Simulation summary

According to DFT-PBEsol, TaZn2 in Fd-3m, No. 227 (uniaxial strain ∥ [111]: -1%) has an average volume per atom of 14.3 Å^3/atom.
At the Tersoff (force field) level, Ge5Si3 in P3m1, No. 156 (biaxially strained by +2.4% in the (0001) plane) shows an average volume per atom of 22.4 Å^3/atom.
At the PET-OMAD-S (machine-learned potential) level, HfTiO4 in P-42_1m, No. 113 (uniaxial strain ∥ [100]: -1%) shows an average volume per atom of 11.3 Å^3/atom.
According to DFT (LDA), scrutinyite (PbO2) (biaxially strained by +1% in the (100) plane) (remark: doubtful: it relaxed to a cell whose proportions differ from the given one's by over 8%) has an average volume per atom of 13.2 Å^3/atom. Measurements on unstrained PbO2 (Pbcn) find a volume of 13.49 Å³/atom (diffraction).
At the DFT (LDA) level, Ga2SeTe2 in R-3m, No. 166 shows an average volume per atom of 23.4 Å^3/atom.
At the AM05 level, cubic WO3 (biaxially strained by -1% in the (001) plane) shows an average volume per atom of 13.6 Å^3/atom. As measured, unstrained WO3 (P21/c) has a volume of 13.24 Å³/atom (diffraction).
At the SevenNet-l3i5 (machine-learned potential) level, PbSiC2 in P3m1, No. 156 shows an average volume per atom of 14.2 Å^3/atom.
According to PET-OMat-S (machine-learned potential), PbSnTe2 in R-3m, No. 166 has an average volume per atom of 34.2 Å^3/atom.
According to DFT-PBE, AgCuCl2 in P3m1, No. 156 (at 2 GPa) has an average volume per atom of 22.0 Å^3/atom.
According to DFT-PBE, Li2Ga in P63/mmc (remark: doubtful) has an average volume per atom of 16.1 Å^3/atom. Experimentally, Li2Ga (Cmcm) has a volume of 15.83 Å³/atom (diffraction).
According to r²SCAN+D3(BJ), NbWMo2S8 in Pmm2, No. 25 (biaxially strained by -3% in the (010) plane) has an average volume per atom of 17.3 Å^3/atom.
According to revPBE, SnWO5 in I4mm, No. 107 has an average volume per atom of 19.7 Å^3/atom.